Within r2SCAN, marcasite-type iridium dinitride is found to have a min. optical phonon freq. at Γ (imag. as negative) of 169.6 cm^-1.
Within PBEsol, MgIn2 (#15) is found to have an a of 9.513 Å, a unit-cell edge length b of 5.521 Å, a cell parameter along the c axis of 7.035 Å, a mass per unit volume of 5.934 g/cm3, a mean nearest-neighbor separation of 3.127 Å and a ∠(a, c) of the conventional cell of 129.7 °.
In the lab, unstrained TiTe2 (P-3m1) shows a volume of 26.76 Å³/atom (diffraction). Within LDA, TiTe2 (P63mc) (+1.5% biaxial strain in the (0001) plane) is found to have a V/N of 25.7 A^3/atom.
Within HSE06, Rb2TeCl4I2 (#87) is found to have a calculated direct gap Eg,dir of 2.856 eV and a reciprocal of the direction-averaged inverse hole effective mass of 1.369 m0.